Calculated properties

Within PET-OMat-S+D3(BJ) (machine-learned potential), Bi2Sb2Se3Te3 [Cm, no. 8] is found to have a bulk modulus B_0 of 32 GPa.
SbBiO4 [Cmcm, no. 63] was studied in DFT (LDA) (remark: doubtful), where its nearest-neighbor distance averaged over all atoms equals 2.016 Å, its length of lattice vector b equals 14.92 Å and its mean Sb-site bond distance (CN = 6) equals 1.967 Å.
W3MoO12 [P4, no. 75] (+2% uniaxial deformation along [001], cell otherwise fixed) was studied in DFT-PBE, where its energy relative to the unstrained structure equals 1.833 meV atom⁻¹ and its uniaxial stress (+ tensile, − compressive) equals 1.596 GPa.
Within DFT-PBEsol, CaSi2 [I4/mmm] is found to have a V/N of 19 A^3/atom. Experiment gives CaSi2 (P-3m1) a volume of 22.25 Å³/atom (diffraction).
Zn5S3Se2 [R3m, no. 160] (at 2 GPa) was studied in DFT-PBEsol, where its V/N equals 20 A^3/atom.
Ti2V2WMo [C2/m, no. 12] was studied in DFT-PBE, where its density ρ equals 8.261 g/cc, its nearest-neighbor distance averaged over all atoms equals 2.694 Å, its cell parameter a equals 8.781 Å, its length of lattice vector b equals 5.119 Å, its unit-cell parameter c equals 5.190 Å and its lattice parameter β (conventional cell) equals 124.6 deg.
Within DFT (r2SCAN), Ru2AsTe [Pmm2, no. 25] is found to have an E_form of 0.1 eV atom⁻¹.
Within DFT-PBEsol, ZrVN2 [P-3m1, no. 164] is found to have a V/N of 10 A^3/atom.
Within AM05, AlGa5P6 [Cm, no. 8] (remark: doubtful: it includes the strain energy of another functional's geometry) is found to have an E_form of -0.4 eV atom⁻¹.
Within DFT-PBEsol, Ga2AlP3 [P3m1, no. 156] (biaxially strained by +2.4% in the (0001) plane) is found to have a cell parameter a of 3.947 Å, a unit-cell parameter c of 18.66 Å, a density ρ of 3.421 g/cc, a nearest-neighbor distance averaged over all atoms of 2.364 Å, a shortest bond length from Ga to its first coordination sphere of 2.358 Å and a maximum distance from Ga to its first-shell neighbors of 2.400 Å.
Within PBEsol0, Ga4Te2SeS [P3m1] is found to have a calculated energy band gap of 1.4 eV.
SrCd2As2 [P-3m1, no. 164] (under uniaxial strain of +1% in the [1-100] direction) was studied in DFT-PBEsol (remark: without LO-TO splitting), where its highest-frequency Γ mode without LO–TO splitting equals 168 cm⁻¹.
ScRh3B [Pm-3m, no. 221] was studied in DFT-PBE, where its polycrystalline longitudinal elastic wave velocity v_l equals 6.168 km s⁻¹, its polycrystalline shear wave velocity equals 3.375 km s⁻¹ and its θ_D from elastic constants equals 465.1 K.
Within vdW-DF, LiRhIn2 [Fm-3m, no. 225] is found to have an E_form of -0.3 eV atom⁻¹.
magnesium metal [R-3m, no. 166] was studied in DFT (LDA), where its V/N equals 22 A^3/atom. In the lab, Mg (P63/mmc) shows a volume of 23.24 Å³/atom (diffraction).
Within r2SCAN+rVV10, B2 MgAg [Pm-3m, no. 221] (at 6 GPa) is found to have a V/N of 17 A^3/atom. In the lab, MgAg (Pm-3m) at ambient pressure shows a volume of 18.00 Å³/atom (diffraction).